Simulation summary

Within r2SCAN meta-GGA, Al2O3 (aluminum oxide) (space group P63/mmc, no. 194) is found to have a volumetric mass density of 3.751 g/cm³, a mean NN distance of 1.865 angstrom, an a-axis lattice constant of 3.007 angstrom, a cell parameter along the c axis of 11.53 angstrom and an average first-shell bond length around the Al site of 1.904 angstrom. In the lab, it shows a density of 3.35 g/cm³ (χ) and a = 5.63 Å (χ).

Within DFT (PBEsol), MgGeP2 (magnesium germanium phosphide) (space group P-4m2, no. 115) (remark: without LO-TO splitting) is found to have a highest-frequency Γ mode without LO–TO splitting of 385 cm^-1.

Ga2S2Te (space group Cc) was studied in PET-MAD-S 1.6 (machine-learned potential), where its lowest zone-center optical phonon frequency (negative if imaginary) equals 55.90 cm^-1.

In3BP4 (space group Pmm2, no. 25) was studied in GFN1-xTB (tight binding), where its lowest zone-center optical phonon frequency (negative if imaginary) equals 39.45 cm^-1.

Within r2SCAN meta-GGA, YAgSn2S4 (space group P2/m) (-1% uniaxial strain along [001]) is found to have an energy relative to the unstrained structure of 0.540 meV per atom and a uniaxial normal stress (compression negative) of -0.744 GPa.

Within rVV10, MgPb2I6 (space group C2/m, no. 12) (under uniaxial strain of +3% in the [010] direction, other dimensions fixed) is found to have a lowest zone-center optical phonon frequency (negative if imaginary) of 13.71 cm^-1.

Within rVV10, YZnSbS (space group R-3m, no. 166) (remark: without LO-TO splitting) is found to have a highest-frequency Γ mode without LO–TO splitting of 280 cm^-1.

ordered SnPtS3.5Te0.5 (space group Cm, no. 8) (+3.6% [001]/[010] shear strain) was studied in DFT (PBEsol), where its calculated min. direct gap equals 0.654 eV.

Within DFT (PBEsol), VTiSiGe3 (space group C2, no. 5) is found to have a V/N of 14.4 Å³ per atom.

Ge2AlTaO6 (space group R-3m) was studied in DFT (PBEsol), where its m_e* equals 0.49 m_e.

Within HSEsol, ordered Mg0.75Zn0.25O (space group Pm-3m, no. 221) (external pressure of 20 GPa) is found to have a calculated VBM–CBM gap of 4.71 eV.

Within PET-OMAD-S (machine-learned potential), hcp barium metal (space group P63/mmc, no. 194) is found to have a V/N of 58.3 Å³ per atom. Measurements on Ba (Im-3m) find a volume of 63.44 Å³/atom (300 K, diffraction).

Within HSE06 hybrid DFT, Cd5ZnSSe5 (space group R3, no. 146) (under biaxial strain of +1% in the (0001) plane, other dimensions fixed) (remark: without LO-TO splitting) is found to have a highest-frequency Γ mode without LO–TO splitting of 260 cm^-1.

Within r2SCAN meta-GGA, tetragonal zirconium oxysulfide (space group P4/nmm, no. 129) is found to have an elastic modulus C33 of 287.7 GPa, an elastic modulus C44 of 96.23 GPa, a Voigt-Reuss-Hill Poisson ratio ν_VRH of 0.278, a polycrystalline longitudinal elastic wave velocity v_l of 7.379 km/s, a transverse wave speed c_T in a polycrystalline solid of 4.091 km/s and a Debye temperature derived from elastic moduli of 565.9 K.

Within TPSS, SrMgIn2 (space group Fm-3m, no. 225) is found to have a formation energy of -0.29 eV/atom.

Within DFT (PBEsol), Cu2AgZn (space group P4/mmm) (on the lattice of Pd2AgZn) is found to have a lowest zone-center optical phonon frequency (negative if imaginary) of 91.44 cm^-1.

CaMnF6 (space group R-3, no. 148) (biaxial ε_∥ = +1.5%, (0001) plane) was studied in SevenNet-l3i5 (machine-learned potential), where its lowest zone-center optical phonon frequency (negative if imaginary) equals 31.53 cm^-1.

Ca2Fe2OS2F2 (space group I4/mmm, no. 139) was studied in DFT (PBEsol), where its magnetization M equals 0.68 μB/atom.

Within HISS, Nb3Hg (space group Pm-3n, no. 223) (remark: without LO-TO splitting) is found to have a highest-frequency Γ mode without LO–TO splitting of 195 cm^-1.

NaIrS2 (space group P-3m1, no. 164) was studied in HSE06 hybrid DFT, where its formation energy equals -0.87 eV/atom.

ordered Ga0.4Al0.6P0.8As0.2 (space group Imm2, no. 44) (external pressure of 8 GPa) was studied in HSE06 hybrid DFT, where its calculated min. direct gap equals 2.127 eV.

ordered Hf0.5Ti0.5Cu2Al (space group P-6m2, no. 187) was studied in DFT (PBEsol), where its bulk modulus K equals 145 GPa.

MgZn2O3 (space group I-4m2) (at 5 GPa) was studied in HSE06 hybrid DFT, where its calculated min. direct gap equals 3.267 eV. Experiment gives MgZn2O3 (alloy, P63mc) a band gap of 3.99 eV (film, optical transmission).

YScIn2N4 (space group P4mm, no. 99) (biaxial ε_∥ = +1%, (001) plane) was studied in HISS, where its lowest zone-center optical phonon frequency (negative if imaginary) equals 107.2 cm^-1.